Q: What does HSE06+D3 give for CH3N3O2S in P-1?
A: The cell parameter a is 5.680 Å, the unit-cell edge length b is 5.938 Å, the lattice parameter c is 7.621 Å, the density is 1.762 g cm⁻³ and the mean nearest-neighbour distance is 1.210 Å.
As measured, CH3N3O2S (P-1) has a = 5.624, b = 5.95, c = 7.633 Å (single crystal, 120 K, single-crystal X-ray diffraction, on the paper's own axes).

Task: estimate the DFT (PBEsol) result for Cs4Cu2PBi in Amm2.
Answer: atomic volume 35.7 A^3/atom

Q: What does DFT (r2SCAN) give for cubic Lu<sub>2</sub>RuIr in Fm-3m, no. 225 (lattice parameters set to Sc<sub>2</sub>RuIr values)?
A: The single-crystal elastic constant C44 is 100.8 GPa, the isotropic Poisson ratio (VRH) is 0.317, the longitudinal wave velocity of the polycrystalline aggregate is 4.761 km s⁻¹, the transverse wave speed c<sub>T</sub> in a polycrystalline solid is 2.466 km s⁻¹ and the θ<sub>D</sub> from the mean sound velocity is 323.6 K.

Q: What does DFT (LDA) give for rhombohedral Ca<sub>2</sub>BiSbO<sub>6</sub> in R-3, no. 148?
A: The atomic volume is 13.6 A^3/atom.